compound & space group & experimental value & method & result \\
\hline
MgPoO3 & P63 & - & HSE06 hybrid DFT & calculated lowest direct bandgap 4.97 eV \\
MgAgF3 & R-3 & - & HSE06 hybrid DFT & mean atomic volume 13.7 Å3/atom \\
Be3ScP3 & P63/mmc & - & r²SCAN+rVV10 & mean atomic volume 14.8 Å3/atom \\
AlLa2Si2 & Immm & - & r2SCAN meta-GGA & calculated density 5.08 g cm⁻³; ΔE vs. competing phases 88 meV per atom; atomization energy per atom 4.84 eV per atom; DOS(EF) 0.73 per eV per atom \\
Sr2BN5 & C2/m & - & a fit to the RPA's screening (on r²SCAN's bands) & range-separation parameter 1.26 Å⁻¹ \\
LiAl2BrCl6 & Cc & - & TASK & calculated TASK lowest direct band gap minus fundamental band gap 0.01 eV \\
EuAu5 & P6/mmm & band gap = 0 eV (metallic, no gap) & r2SCAN meta-GGA & calculated band-gap energy 0.00 eV \\
Al2Ni2O5 & C2/m & - & r2SCAN meta-GGA & maximum local magnetic moment 1.57 μB; spontaneous magnetization 0.00 T; ferromagnetic stabilization energy relative to the lowest competing magnetic order -114 meV per magnetic atom \\